InCu3 (space group Pmmn), (001) slab by r2SCAN → workfunction 4.29 eV
Pd5GeBi (space group P4/mmm) by r2SCAN → minimum site-exchange energy of two unlike atoms 1.40 eV
Zn3Zr (space group P63/mmc) by r2SCAN → cell volume per atom 16.0 Å3/atom
cesium cadmium nitrite (space group R3) by r2SCAN+rVV10 → cell volume per atom 14.3 Å3/atom [measured: volume = 14.77 Å³/atom (diffraction)]
Ga2CuGd (space group Cmcm) by r2SCAN → net magnetization 1.83 Bohr magnetons per atom
NiCd2TeO6 (space group P21/c), (011) slab by HSE06, as a correction to r2SCAN+rVV10 (remark: about 1.3 eV more on a face of like energy) → ionization energy (HSE06) 6.79 eV, hybrid-functional (HSE06) electron affinity at the most stable facet 3.90 eV
CdBeGe2As4 (space group I-4) by r2SCAN+rVV10 → shear modulus G 42 GPa, tensile modulus 104 GPa
Al4NiCa (space group Cmcm), (010) slab by RPBE → adsorption energy of atomic nitrogen at the GGA-RPBE level -1.22 eV